Calculated properties

compound & space group & system & experiment & functional & calculated E_gap [eV] \\
\hline
Ba3Lu2O6 & I4/mmm & (101) surface, 4.2 Å film & - & HISS+SOC & 4.14 \\
monoclinic zirconium titanate & P2₁ & - & ZrTiO4 (alloy, Pbcn): band gap = 3.65 eV (diffuse reflectance at room temperature) & HSE06 & 4.28 \\
(110)-oriented tetragonal RhPdZnAl surface & P4mm & 6.4 Å film & - & HSE12s & 0.00 \\
rhombohedral Os₄Si₃Ge & R3 & - & - & HSE06 & 1.10 \\
Ba3WO6 & C2/m & (010) surface, 6.1 Å film & - & r²SCAN & 2.96 \\
orthorhombic HfV₂Ta₆C₆ & Immm & - & - & r²SCAN & 0.00 \\
Pt3Te2Se & R32 & - & - & SCAN & 0.00 \\
tetragonal Pb₂ZnReO₆ & I4/m & - & - & HSE06 & 0.00 \\
(100)-oriented tetragonal SrRhSn surface & P4/nmm & 6.7 Å film & - & MS-PBEl & 0.00 \\
(100)-oriented orthorhombic KCd₂F₅ surface & Immm & 3.5 Å film & - & HISS & 6.53 \\
IrNiSi & F-43m & (110) surface, 7.7 Å film & - & PBEsol & 0.00 \\
hexagonal BaCu₂Al & P6₃/mmc & - & - & r2SCAN+SOC & 0.00 \\
(101)-oriented tetragonal Co₄PdAl₅ surface & P4/mmm & 5.5 Å film & - & HSE06 & 0.00 \\
monoclinic La₄AlSbSe₂ & P2/m & - & - & HSE12s & 0.00 \\
monoclinic CaTlI₃ & P2₁/m & 2D slab, 1 layer & - & HISS+SOC & 3.84 \\
orthorhombic MgCdTe₂ & Fdd2 & - & - & M05 & 3.49 \\
(010)-oriented orthorhombic Nb₃MoRu surface & Cmcm & 16.1 Å film & - & optPBE-vdW & 0.00 \\
(101̄0)-oriented C14 Laves phase ScTc₂ surface & P6₃/mmc & 13.5 Å film & bulk ScTc2 (P63/mmc): band gap = 0 eV (a metal, no gap) & HSE06 & 0.00 \\
monoclinic In₂Sb₂Se₃Te₃ & C2/m & 2D slab, 1 layer & - & HSE06+D3(BJ) & 0.00 \\
(010)-oriented monoclinic LiVF₆ surface & C2/m & 10.8 Å film & - & HSE06 & 4.62 \\
Ag2CdGeTe2S2 & C2 & - & - & r²SCAN & 0.74 \\
BaMo3Se3 & P63/m & (10-10) surface, 7.7 Å film & - & HSE06 & 0.00 \\
(101)-oriented tetragonal Hf₂Cu₂Ga surface & P4/mbm & 13.2 Å film & - & HISS & 0.00 \\
ZrAu2Al & P63/mmc & (10-10) surface, 3.8 Å film & - & r²SCAN & 0.00 \\
TiSnS4 & P21/c & (001) surface, 9.1 Å film & - & PBEsol & 0.15 \\
monoclinic Ba₄Bi₂S & C2/m & - & - & HSE06 & 0.81 \\
YInO3 & Pnma & - & YInO3 (P63cm): band gap = 3.8 eV (powder, diffuse reflectance edge) & SG4 & 2.75 \\
K2CN2 & C2/m & - & - & HISS & 5.08 \\
(112̄0)-oriented trigonal LaAuAsH surface & P3m1 & 8.7 Å film & - & HSE06 & 1.15 \\
monoclinic Ag₂In₂TeSe₃ & C2 & - & - & HSE06 & 0.96 \\
TaNbCSe2 & P3m1 & sheet, 3 layers & - & rev-vdW-DF2 & 0.00 \\
(112̄0)-oriented hexagonal CaLaPt₄In₂ surface & P6̄m2 & 6.9 Å film & - & HISS & 0.00 \\